First-principles data

formula, space group, case, experimental value, functional, remark, result
alpha-TeO2, P41212, "Co substituting for Te, 1 in 8", "TeO2 (P41212): optical gap = 3.69 eV (from a Tauc plot for an indirect gap, at room temperature, by diffuse reflectance, on a powder)", HSE06, doubtful, calculated largest gap near EF 1.205 eV
CuWTi, -, "(100) surface slab, about 8 Å thick (on the ordered crystal's own axes), with Pt for the outermost Cu", -, HSE12s, -, calculated VBM–CBM gap 0.00 eV
rhombohedral Al4C3, -, "copper substitutional on aluminum (site 2 of 2), 1 in 16", -, SCAN, doubtful: it includes the strain energy of another functional's geometry, substitution energy 3.29 eV
ilmenite-type TiNiO3(11-20) surface, -, 7.5 Å film, -, PBEsol, not the ground state, net magnetic moment μ 0.40 μB/atom
GaAu5Ba2(100) surface, "I4mm, tetragonal", 13.0 Å film, -, HSE06, -, calculated VBM–CBM gap 0.00 eV
tetragonal double perovskite AuAgCs2Cl6(100) surface, -, 7.2 Å film, -, r2SCAN, -, ionization energy 6.51 eV
Al2GaCu5(100) surface, "I4/mmm, tetragonal", 10.5 Å film, -, PBEsol, -, surface energy 1.23 J/m2
Mo3S4Te2, "Cm, monoclinic", -, -, vdW-DF2, -, orientationally averaged effective hole mass (harmonic average) 1.072 m_e
Ca2PtRhSi2, P21/m, -, -, TPSS, doubtful: it includes the strain energy of another functional's geometry, E_f -0.80 eV atom⁻¹
CuCd2MgO4, "Cmmm, orthorhombic", -, -, r2SCAN, -, E_f -1.43 eV atom⁻¹
Al3CoTi4, "Cm, monoclinic", -, -, r2SCAN, -, unit cell dimension a 10.55 angstrom; b 3.020 angstrom; c 9.095 angstrom
AgP2VS6, -, sheet, -, rev-vdW-DF2+SOC, not the ground state, average DOS within approximately ±0.4 eV of the Fermi level 0.305 states/eV per atom; max. atomic spin moment ms 1.285 μ_B; largest orbital moment magnitude on any atom 0.021 μ_B
Hf2Co4SiGe3, "Amm2, orthorhombic", -, -, r2SCAN, -, average DOS within approximately ±0.4 eV of the Fermi level 0.563 states/eV per atom; enthalpy of mixing ΔH_mix from the I4/mmm end members Co2HfSi2 and Co2HfGe2 0.010 meV/atom
GaAl3TeSeS2, "Cm, monoclinic", -, -, r2SCAN+D3(BJ), -, median optical transition energy E_med 5.550 eV; enthalpy of mixing ΔH_mix from the Cm end members Ga4TeSeS2 and Al4TeSeS2 -32.49 meV/atom
Al10Ru5Mn, "I4mm, tetragonal", -, -, r2SCAN, doubtful: it includes the strain energy of another functional's geometry, enthalpy of mixing ΔH_mix from the P4/mmm end members Mn3Al5 and Ru3Al5 2.467 meV/atom
In4Au4CuCo3, "P2/m, monoclinic", -, -, PBEsol, -, volume 18.1 Å³ per atom